First-principles data

Crystal  Symmetry  Case  Method  Result  experimental value
Ruddlesden–Popper Sr3Ti2O7  I4/mmm  N_O center (site 3 of 3), x_N = 3.57%  GGA-PBE  unit-cell edge length a 3.938 Å; lattice parameter c 20.53 Å; doped-site bond distance d_avg, averaged over the 2 nearest neighbours 2.019 Å; relative variation of the volume per atom 0.419 %  -
D023 HfAl3  -  Mo_Hf center, sublattice concentration 1/10  r²SCAN  unit-cell edge length a 3.959 Å; lattice parameter c 16.98 Å; doped-site bond distance d_avg, averaged over the 12 nearest neighbours 2.831 Å; relative variation of the volume per atom -1.256 %  -
antiperovskite Y3TlC  Pm-3m  In_Tl center, sublattice concentration 1/8  GGA-PBEsol  unit-cell edge length a 4.862 Å; doped-site bond distance d_avg, averaged over the 12 nearest neighbours 3.438 Å; relative variation of the volume per atom 0.050 %  -
triclinic Pt2PbO4  P-1  Cu_Pt center (site 3 of 4), sublattice concentration 1/8  GGA-PBEsol  unit-cell edge length a 5.584 Å; lattice constant b 6.129 Å; lattice parameter c 6.559 Å; doped-site bond distance d_avg, averaged over the 4 nearest neighbours 1.922 Å; relative variation of the volume per atom -1.087 %  -
chalcopyrite ZnGeAs2  -  at a (001) biaxial strain of +3%  GGA-PBEsol  unit-cell edge length a 5.829 Å; lattice parameter c 10.85 Å  unstrained ZnGeAs2 (chalcopyrite, I-42d): a = 5.672, c = 11.153 Å (298 K)
γ-Ba4Ta2O9  P6_3/m  La_Ba center (site 3 of 3), sublattice concentration 1/8  GGA-PBEsol  unit-cell edge length a 6.068 Å; lattice parameter c 15.85 Å; doped-site bond distance d_avg, averaged over the 6 nearest neighbours 2.371 Å; relative variation of the volume per atom -3.819 %  -
trigonal NbSi2  P3_212  -  GGA-PBE  unit-cell edge length a 4.811 Å; lattice parameter c 6.609 Å  -
ZnWO4  P2/c  -  r²SCAN  unit-cell edge length a 4.674 Å; lattice constant b 5.725 Å; lattice parameter c 4.913 Å  a = 4.689 Å (single crystal, 293 K, single-crystal X-ray diffraction, on the paper's own axes)
tetragonal ordered Hf0.75Zr0.25O2  I-42m  -  GGA-PBE  unit-cell edge length a 5.101 Å; lattice parameter c 10.50 Å  -
rhombohedral GaAlO3  R32  Sn_Ga center, sublattice concentration 1/8  GGA-PBE  unit-cell edge length a 5.000 Å; lattice parameter c 13.46 Å; doped-site bond distance d_avg, averaged over the 6 nearest neighbours 2.175 Å; relative variation of the volume per atom 3.070 %  -
trigonal ordered In0.5Al0.5P0.25Sb0.75  P3m1  -  GGA-PBEsol  unit-cell edge length a 4.360 Å; lattice parameter c 14.34 Å  -
B2 AlRu  Pm-3m  Nb_Al center, x_Nb = 6.25%  r²SCAN  unit-cell edge length a 2.995 Å; doped-site bond distance d_avg, averaged over the 8 nearest neighbours 2.624 Å; relative variation of the volume per atom 1.323 %  -
trigonal SrZn2Sb2  P-3m1  -  GGA-PBEsol  unit-cell edge length a 4.481 Å; lattice parameter c 7.609 Å  a = 4.5, c = 7.716 Å (polycrystal, powder X-ray diffraction)
rhombohedral AuInTe2  R3m  Ag_Au center, sublattice concentration 1/7  GGA-PBEsol  unit-cell edge length a 4.548 Å; lattice parameter c 21.94 Å; doped-site bond distance d_avg, averaged over the 4 nearest neighbours 2.725 Å; relative variation of the volume per atom 0.158 %  -
orthorhombic Ag5PS4I2  Amm2  -  GGA-PBE  unit-cell edge length a 7.585 Å; lattice constant b 11.32 Å; lattice parameter c 6.994 Å; mass density 5.265 g/cm³; mean nearest-neighbour distance 2.399 Å; I–neighbour distance averaged over the 3 closest atoms 2.892 Å  -
cubic Ba2TiPbO6  Fm-3m  Rb_Ba center, sublattice concentration 1/6  GGA-PBEsol  unit-cell edge length a 8.263 Å; doped-site bond distance d_avg, averaged over the 12 nearest neighbours 2.970 Å; relative variation of the volume per atom 0.248 %  -
BaPt2S3  P41212  Sr substituting for Ba, 1 in 4  GGA-PBE  unit-cell edge length a 6.864 Å; lattice parameter c 12.35 Å; doped-site bond distance d_avg, averaged over the 8 nearest neighbours 3.412 Å; relative variation of the volume per atom -0.955 %  -
NaCl-type NaBr  -  S_Br center, sublattice concentration 1/16  GGA-PBE  unit-cell edge length a 6.020 Å; doped-site bond distance d_avg, averaged over the 6 nearest neighbours 2.961 Å; relative variation of the volume per atom -0.575 %  -
tetragonal ordered KTa0.5Nb0.5O3  P4/mmm  -  GGA-PBE  unit-cell edge length a 5.693 Å; lattice parameter c 4.025 Å  -
rhombohedral Sc3InO6  R3  -  GGA-PBE  unit-cell edge length a 5.418 Å; lattice parameter c 14.51 Å  -
orthorhombic TiSiGe  F222  -  GGA-PBE  unit-cell edge length a 4.939 Å; lattice constant b 8.462 Å; lattice parameter c 8.697 Å  -
Ni2AlAs  Pmc21  -  GGA-PBE  unit-cell edge length a 3.598 Å; lattice constant b 5.691 Å; lattice parameter c 5.321 Å; mass density 6.684 g/cm³; mean nearest-neighbour distance 2.368 Å; minimum interatomic distance 2.328 Å  -
α-GeTe  R3m  Sb substituting for Te, 1 in 16  GGA-PBEsol  unit-cell edge length a 4.137 Å; lattice parameter c 10.41 Å; doped-site bond distance d_avg, averaged over the 6 nearest neighbours 2.885 Å; relative variation of the volume per atom -1.277 %  -
cubic NiCu2  Fm-3m  Co_Ni center, sublattice concentration 1/8  LDA  unit-cell edge length a 5.319 Å; doped-site bond distance d_avg, averaged over the 8 nearest neighbours 2.302 Å; relative variation of the volume per atom 0.024 %  -
trigonal Al6As5Sb  P3m1  Ge_As center (site 2 of 5), x_Ge = 20%  GGA-PBE  unit-cell edge length a 4.078 Å; lattice parameter c 20.58 Å; doped-site bond distance d_avg, averaged over the 4 nearest neighbours 2.524 Å; relative variation of the volume per atom 0.472 %  -
Cd2SnGeO6  R3  -  GGA-PBEsol  unit-cell edge length a 5.407 Å; lattice parameter c 13.45 Å; mass density 7.492 g/cm³; mean nearest-neighbour distance 1.984 Å; Cd–neighbour distance averaged over the 3 closest atoms 2.183 Å  -
alpha-cristobalite SiO2  -  -  GGA-PBEsol  unit-cell edge length a 5.046 Å; lattice parameter c 7.037 Å  a = 4.971, c = 6.928 Å (α-cristobalite)
NiCu5  C2/m  -  GGA-PBEsol  unit-cell edge length a 4.348 Å; lattice constant b 7.546 Å; lattice parameter c 4.343 Å; mass density 9.283 g/cm³; mean nearest-neighbour distance 2.503 Å; interaxial angle β in the conventional cell 109.1 degrees  -
trigonal NaSbTe2  P3m1  -  GGA-PBEsol  unit-cell edge length a 5.201 Å; lattice parameter c 6.517 Å; mass density 4.351 g/cm³; mean nearest-neighbour distance 2.878 Å; minimum interatomic distance 2.730 Å  NaSbTe2 (cubic, Fm-3m): density = 5.24 g/cm³ (calculated from lattice parameters; quenched, metastable)
B3Al4NAs6  Cm  Si substituting for B (site 1 of 3), 1 in 9  GGA-PBEsol  unit-cell edge length a 6.290 Å; lattice constant b 3.632 Å; lattice parameter c 21.43 Å; doped-site bond distance d_avg, averaged over the 4 nearest neighbours 2.405 Å; relative variation of the volume per atom 2.182 %  -
trigonal Li5In4  P-3m1  -  GGA-PBEsol  unit-cell edge length a 4.712 Å; lattice parameter c 8.774 Å  -
rhombohedral PbSnSSe  R3m  -  GGA-PBE  unit-cell edge length a 4.258 Å; lattice parameter c 20.99 Å; mass density 6.605 g/cm³; mean nearest-neighbour distance 2.947 Å; minimum interatomic distance 2.934 Å  -